DFT results

According to r2SCAN+U, Tl3FeF6 (space group P21/c) has a net magnetization of 0.0 μ_B/atom.
According to r2SCAN+U+V (U and V by linear response), szomolnokite (FeSO4·H2O) (space group C2/c, #15) (element: Fe) has a largest magnetic moment on any atom calculated with r2SCAN+U+V of 3.51 μB.
According to r2SCAN+U, CoLiF4 (space group I41md, #109) has a net magnetization of 0.0 μ_B/atom.
At the r2SCAN+rVV10 level, Sr2BN2I (space group P63/mmc, #194) shows an energy of cohesion of 5.05 eV atom⁻¹.
According to DFT (PBE), epsilon-tantalum nitride (space group P-62m, #189) has a net magnetization of 0.0 μ_B/atom.
According to DFT (r2SCAN), Au2Ca (space group Imma, #74) has a calculated bandgap energy of 0.0 eV.
At the DFT (r2SCAN) level, Co5Lu (space group F-43m, #216) shows a volume of 13 Å³/atom.
At the DFT (r2SCAN) level, LiScTiO4 (space group I-4m2) shows a formation energy from the elements of -3.2 eV atom⁻¹.
According to r2SCAN+U, Ni2Rb3F8 (space group Pmma, #51) has a formation energy from the elements of -2.6 eV atom⁻¹.
According to DFT (PBE), magnesium orthotellurate (space group R-3, #148) has a volume of 11 Å³/atom.
At the DFT (r2SCAN) level, LiSrNb2O6F (space group I-4m2) shows a formation energy from the elements of -3.1 eV atom⁻¹.
At the DFT (r2SCAN) level, WPt (space group Pmma) shows a volume of 15 Å³/atom.
According to r2SCAN+rVV10, ScPS4 (space group P-1) has a volume of 22 Å³/atom.
According to r2SCAN+U, FeO(OH) (space group Fdd2) has an energy above the convex hull of competing phases of 19 meV per atom.
At the DFT (r2SCAN) level, AuCu3Ho2Si4 (space group P-4m2, #115) (remark: 4f moments left out) shows a net magnetization of 0.0 μ_B/atom.
At the hybrid DFT (HSE06) level, Mn3Fe2Se6 (space group C222) shows a calculated lowest direct bandgap of 1.51 eV.
According to r2SCAN+rVV10, ReOCl2 (space group C2/m, #12) has a formation energy from the elements of -1.1 eV atom⁻¹.
As measured, Li2CO3 (monoclinic, C2/c) has a density of 2.11 g/cm³. At the DFT (r2SCAN) level, Li2CO3 (space group C2221) shows a crystal density of 2.09 g/cc, an energy above the convex hull of competing phases of 17 meV per atom and an energy of cohesion of 5.22 eV atom⁻¹.
According to hybrid DFT (HSE06), Fe2CuBiPbS6 (space group Cm, #8) has a HSE06 band gap of 1.52 eV.
According to PET-MAD corrected by r2SCAN, by classical dynamics at 300 K, NeSi3O6 (space group R-3m, #166) (temperature: 1200) has a linear thermal expansion coefficient at 300 K from molecular dynamics with a DFT-corrected potential of 8.7 ×10⁻⁶ K⁻¹.
When ThO2 (Fm-3m) is measured, the formation enthalpy is -1227 kJ/mol, or -4.238 eV/atom (298.15 K, quoted from Huber et al.). According to r2SCAN+rVV10, ThO2 (space group P-62m) has a formation energy from the elements of -4.1 eV atom⁻¹.
At the DFT (r2SCAN) level, NiCoTa4 (space group I422, #97) shows a modulus of rigidity (G) of 78.7 GPa and a Young's modulus of 212 GPa.
As measured, CuI (sphalerite, F-43m) has a band gap of 2.95 eV (298 K, direct). According to hybrid DFT (HSE06), wurtzite copper(I) iodide has a calculated bandgap energy of 2.8 eV.
According to DFT (r2SCAN), AgEuSb (space group P63/mmc, #194) has a formation energy from the elements of -0.9 eV atom⁻¹.